DFT results

Compound & Symmetry & Case & Method & Remark & Result & expt. \\
\hline
1T-stannic selenide & P3̄m1 & -1.5% [11̄00] uniaxial strain & PET-OMat-S+D3(BJ) (machine-learned potential) & - & cell volume per atom 25.6 Å3/atom & unstrained SnSe2 (P-3m1): volume 25.73 Å³/atom (diffraction) \\
trigonal ordered Cd₀.₅Zn₀.₅Te & P3m1 & -3% [112̄0] uniaxial strain & MACE-MPA-0 (machine-learned potential) & - & lowest optical-branch frequency at the BZ center (negative for an imaginary mode) 33.89 cm^-1 & - \\
hexagonal YTe (yttrium monotelluride) & P6̄m2 & +1.5% (0001) biaxial strain & MACE-MPA-0 (machine-learned potential) & - & lowest optical-branch frequency at the BZ center (negative for an imaginary mode) 128.5 cm^-1 & - \\
TaNb3Co8 & R3m & -2% biaxial strain in the (0001) plane & GGA-PBE & - & lattice strain perpendicular to the (0001) planes 1.471 % & - \\
Al5InSb6 & P31m & +1% biaxial strain in the (0001) plane & GGA-PBE & - & cell volume per atom 31.8 Å3/atom & - \\
Bi3SbTe6 & Pm & +2.4% uniaxial strain along [100], other dimensions held & r2SCAN+D3(BJ) & - & energy relative to the unstrained structure 4.120 meV atom⁻¹; uniaxial stress (tension positive) 1.577 GPa & - \\
η-AuSn4 & Ccce & - & GGA-PBE & - & lattice parameter a 6.683 Å; b 11.99 Å; lattice parameter c 6.563 Å; density 8.486 g/cm^3; average nearest-neighbour interatomic distance 2.909 Å; d_min(Sn–first shell) 2.909 Å & a = 6.516 Å (298 K, Bond X-ray diffractometry, on the paper's own axes); AuSn4 (η, PtSn4 type, Aea2): density 9.2 g/cm³ \\
tetragonal Nd₂BiO₂ & I4/mmm & +2% (001) biaxial strain & GGA-PBEsol & - & cell volume per atom 21.5 Å3/atom & - \\
sinoite (disilicon dinitride oxide) & - & - & PBEsol+D3 & - & theoretical E_g (direct) 5.039 eV & - \\
rhombohedral CuGaTi₂O₆ & R3 & -0.8% [11̄00] uniaxial strain & GGA-PBE & doubtful & conduction-band effective mass 2.73 m_e & - \\
orthorhombic MgMnF₄ & Cmmm & +2% [010] uniaxial strain & PET-OMat-S (machine-learned potential) & - & energy relative to the unstrained structure 2.179 meV atom⁻¹; uniaxial stress (tension positive) 2.745 GPa & - \\
tetragonal ordered CdS₀.₅Se₀.₅ & P4̄m2 & +3% (001) biaxial strain & PBE0@PBE & - & theoretical bandgap energy 2.21 eV & - \\
orthorhombic TiSiO₄ (titanium orthosilicate) & Cmmm & +1% (001) biaxial strain & MACE-MPA-0+D3(BJ) (machine-learned potential) & without LO-TO splitting & highest optical phonon frequency at Γ 835 cm^-1 & - \\
trigonal Au₂PbSnO₄ & P3̄m1 & 10 GPa & r²SCAN & - & mean density of states in a window of roughly ±0.2 eV centred on E_F 0.314 states/eV per atom & - \\
B2 CuTi & Pm-3m & - & GGA-PBEsol & - & mean density of states in a window of roughly ±0.2 eV centred on E_F 0.891 states/eV per atom; average electron speed at the Fermi level 2.829 10⁵ m/s; degree of spin polarisation around E_F -2.34 %; highest spin magnetic moment among all atomic sites 0.550 μB & - \\
trigonal Al₃P₂As & P3m1 & - & GGA-PBE & - & theoretical E_g (direct) 2.315 eV & - \\
tetragonal TiRuNiSi₂ & I4̄m2 & - & GGA-PBE & - & cell volume per atom 14.1 Å3/atom & - \\
In3GaO6 & R3 & - & PBE0 & - & theoretical E_g (direct) 3.479 eV & - \\
TaWS2Se2 & - & sheet & PW91 & doubtful & work function 5.57 eV & - \\
AgCl & P63mc & - & GW (G0W0@PBE) & - & theoretical E_g (direct) 2.518 eV & AgCl (Fm-3m): smallest direct gap 5.15 eV \\
ZrSiC2 & R3m & - & SevenNet-l3i5 (machine-learned potential) & - & cell volume per atom 13.9 Å3/atom & - \\
Mg4ZnO5 & I4/m & - & r²SCAN & - & heat of formation -2.69 eV atom⁻¹ & - \\
cubic ZrSiO₄ (zirconium(IV) silicate) & F4̄3m & - & GLLB-SC & doubtful & harmonic mean of the directional hole effective masses 2.748 m_e & - \\
tetragonal Sc₅In₂N₇ & I4/mmm & -1.5% (001) biaxial strain & GGA-PBEsol & - & energy relative to the unstrained structure 7.421 meV atom⁻¹; half-trace of the in-plane stress tensor (compression negative) -6.851 GPa & - \\